Simulation summary

Compound  Space group  System  Method  Remark  Result  measured
CaPdOS  Pmmm  -  DFT (PBE)  -  E<sub>f</sub> -1.15 eV per atom  -
TiSi<sub>3</sub>O<sub>8</sub>  C2  -  DFT (PBE)  -  average Ti-site bond length (4 nearest neighbors) 1.814 Å  -
PbGaGeH  P3m1  -  DFT (PBEsol)  -  volume per atom 18.3 A^3/atom  -
hexagonal Li3P  P63/mmc  +2% biaxial strain in the (0001) plane  DFT (r2SCAN)  -  lowest ω<sub>opt</sub>(Γ) (< 0 if imaginary) 126.7 1/cm  -
yttrium niobium oxide (YNbO<sub>4</sub>)  P-4m2  at 16 GPa  GW (G0W0@LDA)  -  calculated direct band gap 3.352 eV  YNbO4 (C2/c) at ambient pressure: band gap = 4.4 eV (transmittance)
W2Mo2Se5Te3  P3m1  -  DFT-LDA  doubtful: the gap is so narrow that the bands may be inverted  hole effective mass m<sub>h</sub>* harmonically averaged over directions 1.221 m_e  -
aluminum arsenide (AlAs)  Pa-3  -  PET-OMAD-S (machine-learned potential)  -  volume per atom 21.0 A^3/atom  AlAs (F-43m): volume = 22.67 Å³/atom (diffraction)
NaSbF<sub>4</sub>  R-3m  -  rev-vdW-DF2  doubtful: it includes the strain energy of another functional's geometry  E<sub>f</sub> -2.42 eV per atom  -
gallium yttrium nitride (Ga<sub>3</sub>YN<sub>4</sub>)  P-43m  -  GFN1-xTB (tight binding)  -  VRH shear modulus G 29.34 GPa; polycrystalline Young's modulus (Hill) 78.63 GPa; c<sub>11</sub> 130.3 GPa; c<sub>12</sub> 57.81 GPa; c<sub>44</sub> 25.47 GPa; polycrystalline Poisson's ratio ν (Hill average) 0.340  -
GeSiN2O  P21  +2.25% biaxial strain in the (100) plane, other dimensions held  HSEsol  doubtful: it includes the strain energy of another functional's geometry  energy relative to the unstrained structure 25.58 meV atom⁻¹  -
intermetallic Rh<sub>3</sub>Cu<sub>3</sub>Al<sub>2</sub>  R-3m  at 2 GPa  PET-MAD-S 1.6 (machine-learned potential)  -  volume per atom 13.0 A^3/atom  -
rhenium molybdenum oxide (Re<sub>2</sub>MoO<sub>9</sub>)  I4/mmm  I4/mmm order with 67% unlike pairs  DFT (PBE)  -  E<sub>f</sub> -1.75 eV per atom  -
In2PAs  P-4m2  +4.5% uniaxial strain along [001]  PET-OMAD-S (machine-learned potential)  without LO-TO splitting  highest optical phonon frequency at Γ 291 1/cm  -
Pb<sub>2</sub>SeTe  P4mm  -  DFT (PBEsol)  -  volume per atom 31.3 A^3/atom  -
Ge4SSe2Te  Pm  +2% biaxial strain in the (001) plane, other dimensions held  PBE0@PBE  -  calculated band gap E<sub>g</sub> 1.86 eV  -
HfZrSiTa  Pm  -  DFT (PBEsol)  -  D(E) averaged from about 0.2 eV below to about 0.2 eV above E<sub>F</sub> 0.896 states/eV per atom  -